## Cr2O3 (space group Immm)
r²SCAN results
remark: not the ground state
volume per atom: 10 Å^3/atom
experiment: Cr2O3 (R-3c): volume 9.62 Å³/atom (diffraction)

## Li2Ba2PSb (space group P-6m2)
PET-OMat-S (machine-learned potential) results
volume per atom: 29 Å^3/atom

## La2Ir2Pt2P3 (space group I-4m2)
r²SCAN results
volume per atom: 18 Å^3/atom

## Mg6Cd2Zn4Te3S9 (space group Pm)
MACE-MPA-0 (machine-learned potential) results
volume per atom: 25 Å^3/atom

## Sr2CuGe2O7 (space group P-421m)
PBEsol results
volume per atom: 15 Å^3/atom

## Sr2Ni2SnSi3 (space group Cm)
PBEsol results
volume per atom: 19 Å^3/atom

## In8TeS2Se5 (space group Pm)
r2SCAN+D3(BJ) results
volume per atom: 30 Å^3/atom

## Mn3Re3Cd2Ge4 (space group Cmmm)
HSE06 results
volume per atom: 18 Å^3/atom

## BaSrCo4O6 (space group C2/m)
MACE-MPA-0 (machine-learned potential) results
volume per atom: 15 Å^3/atom

## RuRhFe2P4 (space group Pm)
r²SCAN results
volume per atom: 12 Å^3/atom

## Zr3Ni4BiAsSb2 (space group I222)
PBEsol results
volume per atom: 19 Å^3/atom

## V2CoRu (space group P4/mmm)
HSE06 results
volume per atom: 13 Å^3/atom